Simulation summary

orthorhombic BaNiF4 (space group Cmc2_1, #36) was studied in RPBE, where its spin magnetic moment of Ni equals 1.62 μ_B. Experimentally, BaNiF4 (Cmc21) has an ordered moment of 2 μB (for Ni, approximate; moments along b axis). spinel ZnCr2O4 was studied in DFT-PBE (remark: in its own antiferromagnetic order), where its net spin moment equals 0.0 μ_B/atom. NbAu2 (space group P6/mmm) was studied in DFT-PBE, where its V/N equals 18 Å3/atom. In the lab, NbAu2 (P6/mmm) shows a volume of 16.69 Å³/atom (diffraction). Within MS2, monoclinic LiAlSi2O6 (space group C2/c, #15) is found to have a compression modulus of 146 GPa. In the lab, it shows a bulk modulus of 123.5 GPa (spodumene, single crystal, 298 K, adiabatic). spinel FeV2O4 was studied in vdW-DF-cx, where its compression modulus equals 193 GPa. Within DFT-PBE, layered LiCoO2 (space group R-3m, #166) is found to have a V/N of 8 Å3/atom. As measured, it has a volume of 8.06 Å³/atom (diffraction). orthorhombic Sb2S3 was studied in r2SCAN+D3, where its compression modulus equals 28 GPa. As measured, Sb2S3 (Pnma) has a bulk modulus of 26.9 GPa (pressure-volume equation of state). Ba2Cu3O4Cl2 (space group I4/mmm) was studied in r2SCAN+D4, where its formation energy from the elements equals -1.8 eV atom⁻¹. tetragonal BiCuOSe (space group P4/nmm, #129) was studied in vdW-DF2, where its polycrystalline shear modulus G equals 15.4 GPa, its polycrystalline Young's modulus E equals 42.6 GPa, its Poisson's ratio (polycrystalline average) equals 0.381, its C11 equals 108 GPa, its C12 equals 41.1 GPa and its C13 equals 40.6 GPa. When it is measured, the Young's modulus is 76.5 GPa (tetragonal, ZrSiCuAs type) and the Poisson's ratio is 0.25 (298 K). α-Cd3P2 was studied in vdW-DF-cx, where its theoretical Eg equals 0.0 eV. Experiment gives Cd3P2 (P42/nmc) a band gap of 0.5 eV (bulk). cubic MgS (space group F-43m, #216) was studied in DFT-PBEsol, where its unit-cell parameter a equals 5.652 Å. In the lab, it shows a = 5.62 Å (zincblende). Within DFT-HSE06, tetragonal LaCuOSe (space group P4/nmm, #129) is found to have a unit-cell parameter a of 4.058 Å and a lattice parameter c of 8.855 Å. When it is measured, a = 4.067, c = 8.801 Å.